| compound | space group | case | theory | remark | result | expt. |
|---|---|---|---|---|---|---|
| Zr2Pt2GaBi | I-42d, #122 | (110) in-plane biaxial strain of -1% | r2SCAN+D3(BJ)-ATM | - | mean electron mass 0.85 m_e | - |
| FePd3 | I4/mmm, #139 | - | mBEEF | - | net moment 1.04 μB/atom | FePd3 (Cu3Au type, Pm-3m): saturation moment per atom = 1.1 μB (atomically ordered, low temperature) |
| cerium monosilicide (CeSi) | Pnma, #62 | under uniaxial strain of -1.6% in the [010] direction | SevenNet-l3i5 (machine-learned potential) | - | volume 23.0 Å³/atom | unstrained CeSi (Pnma): volume = 24.42 Å³/atom (diffraction) |
| double perovskite Ba2YSbO6 | - | under +4.5% shear between [110] and [001] | HSE06 hybrid DFT | - | theoretical smallest direct gap 5.711 eV; hole mass (harmonic mean over directions) 1.413 m_e; energy relative to the unstrained cell 7.110 meV/atom; shear stress 3.394 GPa | - |
| ZrMoWO8 | Cm, #8 | under uniaxial strain of +1.5% in the [010] direction | SevenNet-0 (machine-learned potential) | - | volume 18.1 Å³/atom | - |
| tetragonal tungstic oxide | P4/nmm, #129 | under +1.5% shear between [001] and [100] | N12-SX | - | theoretical band gap 1.99 eV | unstrained WO3 (phase not stated): band gap = 2.7 eV (indirect, approximate) |
| AlSeF | P-1, #2 | - | optPBE-vdW | - | shear modulus (Hill average) 12.30 GPa; Young's modulus (Hill average) 31.73 GPa; Poisson's ratio (Hill average) 0.290 | - |
| C4H6 | C2/m, #12 | (001) in-plane biaxial strain of -1.5% | r2SCAN meta-GGA | doubtful | mean electron mass 0.66 m_e | - |
| K2ScRuO6 | Fm-3m, #225 | - | PBEsol+DMFT | - | theoretical band gap 0.00 eV | - |
| Ge13SiC2 | Cm | -3% uniaxial strain along [001] | r2SCAN+D3(BJ)-ATM | - | energy relative to the unstrained cell 9.260 meV/atom; uniaxial stress, positive in tension -5.132 GPa | - |
| In3GaSe3S | R3m, #160 | - | vdW-DF2 | - | mean electron mass 0.08 m_e | - |
| C10H6I6N2O2 | P-1 | - | GW (G0W0 from r2SCAN) | - | theoretical smallest direct gap 2.848 eV | - |
| Ti2FeIr2PdAl2 | P-4m2, #115 | - | TM | - | theoretical band gap 0.00 eV | - |
| AgP3O8 | C2/m, #12 | - | TPSS | - | mean electron mass 0.57 m_e | - |
| rubidium calcium trichloride (RbCaCl3) | P4/mbm, #127 | - | GGA-PBEsol | doubtful | hole mass (harmonic mean over directions) 1.664 m_e | - |
| CaPt2ZnGa | P4/nmm, #129 | - | HSE06 hybrid DFT | - | volume 18.6 Å³/atom | - |
| KH2PO3S | Cm, #8 | (001) in-plane biaxial strain of +3% | GW (G0W0 from PBE) | - | theoretical band gap 7.15 eV | - |
| Ru2PdNiSiGe3 | P1 | P1 order with 17% unlike pairs | HSE06 hybrid DFT | - | theoretical band gap 0.00 eV | - |
| NaGaTe2 | R-3m, #166 | same cell size and shape as NaScTe2 | DFT-LDA | - | mean Fermi velocity 3.843 10⁵ m/s | - |
| V2Se3 | C2/m, #12 | - | r2SCAN+D3(BJ) | - | volume 19.4 Å³/atom | - |
| Ba2V2O5 | P4/mmm, #123 | - | SCAN | doubtful: it includes the strain energy of another functional's geometry | energy of formation -2.76 eV/atom | - |
| Sb4Te3 | R-3m | -1.5% uniaxial strain along [11-20] | DFT-LDA | - | energy relative to the unstrained cell 1.302 meV/atom; uniaxial stress, positive in tension -0.879 GPa | - |
| Zn3N2 | R-3c | - | r2SCAN meta-GGA | doubtful | lattice constant c 14.06 Å | - |
| NiAgCuAl5 | P3m1 | - | r2SCAN meta-GGA | - | volume 14.9 Å³/atom | - |